DFT results

Q: What does AM05 give for hcp Cd (P63/mmc) (-4.5% biaxial strain in the (0001) plane)?
A: The calculated electronic band gap is 0.00 eV.
As measured, unstrained Cd (P63/mmc) has a band gap of 0 eV (a metal, no gap).

Q: What does RPBE give for Pb2SSe (R-3m)?
A: The calculated electronic band gap is 0.73 eV.
Measurements on PbS0.5Se0.5 (alloy, Fm-3m) find a band gap of 0.33 eV (300 K).

Task: estimate the HSE06 result for a sheet of MoSeTe.
Answer: calculated electronic band gap 1.93 eV

Q: What does HSE06@PBE give for 6H-zinc monosulfide (P63mc)?
A: The calculated electronic band gap is 3.19 eV.
Measurements on it find a band gap of 3.84 eV (6H).

Q: What does SCAN give for defect chalcopyrite zinc gallium sulfide?
A: The calculated electronic band gap is 2.92 eV.

Task: estimate the GFN1-xTB (tight binding) result for SnGe5Si2 (P3m1) (under uniaxial strain of -1.5% in the [0001] direction, other dimensions fixed).
Answer: calculated electronic band gap 0.00 eV

Task: estimate the PBE+D3(BJ)-ATM result for AlN (aluminium nitride) (F-43m).
Answer: calculated electronic band gap 3.32 eV
In the lab, AlN (F-43m) shows a band gap of 5.34 eV (zinc blende, indirect).

Task: estimate the PBE result for MgCdS2 (R-3m) (-0.75% (0001) biaxial strain).
Answer: calculated electronic band gap 1.35 eV

Q: What does HSE06@PBE give for Ca2Mg4AsBi3 (Cm) ([001] axis strained uniaxially by +2.4%)?
A: The calculated electronic band gap is 0.89 eV.

Q: What does r²SCAN+rVV10 give for GaAl2BN4 (P3m1)?
A: The calculated electronic band gap is 1.74 eV.

Task: estimate the HSE06@PBE result for ZnAl2GeN4 (Pm).
Answer: calculated electronic band gap 3.02 eV

Task: estimate the PW91 result for ZrWS2 (Pmm2).
Answer: calculated electronic band gap 0.00 eV

Q: What does GW (G₀W₀@PBEsol) give for A-lanthanum sesquioxide (+0.75% (0001) biaxial strain)?
A: The calculated electronic band gap is 5.32 eV.
In experiments on unstrained La2O3 (P-3m1), the band gap is 6.0 eV.

Task: estimate the PBE result for SiTi (Fm-3m) (-1% (001) biaxial strain).
Answer: calculated electronic band gap 0.00 eV
As measured, unstrained SiTi (Pnma) has a band gap of 0 eV (metallic, no gap).

Task: estimate the optB86b-vdW result for SnGeS3Se (P1).
Answer: calculated electronic band gap 1.89 eV

Task: estimate the LDA result for GeSn2N4 (P21/m).
Answer: calculated electronic band gap 0.59 eV

Task: estimate the PBEsol result for SnGe3Si12 (R3m) (-0.75% (0001) biaxial strain).
Answer: calculated electronic band gap 0.00 eV

Task: estimate the HSE06@PBE result for Sn5S3Se7 (P3m1) (+3% biaxial strain in the (0001) plane).
Answer: calculated electronic band gap 1.23 eV

Task: estimate the LDA result for HgSCl (P21/m).
Answer: calculated electronic band gap 0.00 eV

Q: What does rSCAN give for a sheet of GeSe (on the lattice of SnSe)?
A: The calculated electronic band gap is 1.63 eV.

Q: What does PBEsol give for KBiZr2O6 (P4/mmm)?
A: The calculated electronic band gap is 2.04 eV.

Task: estimate the r²SCAN result for GaAsP2Se6 (P21).
Answer: calculated electronic band gap 0.56 eV

Task: estimate the vdW-DF result for TiNbRu4Al2 (P4/mmm) (+2% (001) biaxial strain).
Answer: calculated electronic band gap 0.00 eV

Task: estimate the LAK result for TaWAl10 (P312).
Answer: calculated electronic band gap 0.00 eV

Q: What does LDA give for Ti2SiGe (Pmmm) (at 20 GPa)?
A: The calculated electronic band gap is 0.00 eV.

Task: estimate the r²SCAN+rVV10 result for Sc2InAl3Mg3O12 (Cm) (+1.5% biaxial (001) strain at constant perpendicular cell length).
Answer: calculated electronic band gap 4.11 eV

Q: What does mBJ give for HgSiO3 (C2/m) (at 2 GPa)?
A: The calculated electronic band gap is 1.62 eV.

Q: What does r²SCAN give for ZrSi2CGe2 (Imm2)?
A: The calculated electronic band gap is 0.00 eV.

Task: estimate the rev-vdW-DF2 result for HfGeO4 (hafnium germanate) (P-4m2).
Answer: calculated electronic band gap 1.02 eV

Q: What does GW (G₀W₀@PBE) give for monoclinic strontium acetylide ([001] axis strained uniaxially by -3%)?
A: The calculated electronic band gap is 4.20 eV.

Task: estimate the GW (G₀W₀@PBE) result for NaLi2CuO2 (I4mm) (+3% (001) biaxial strain).
Answer: calculated electronic band gap 4.01 eV

Q: What does HSE06@PBE give for CdZnS2 (P3m1)?
A: The calculated electronic band gap is 2.27 eV.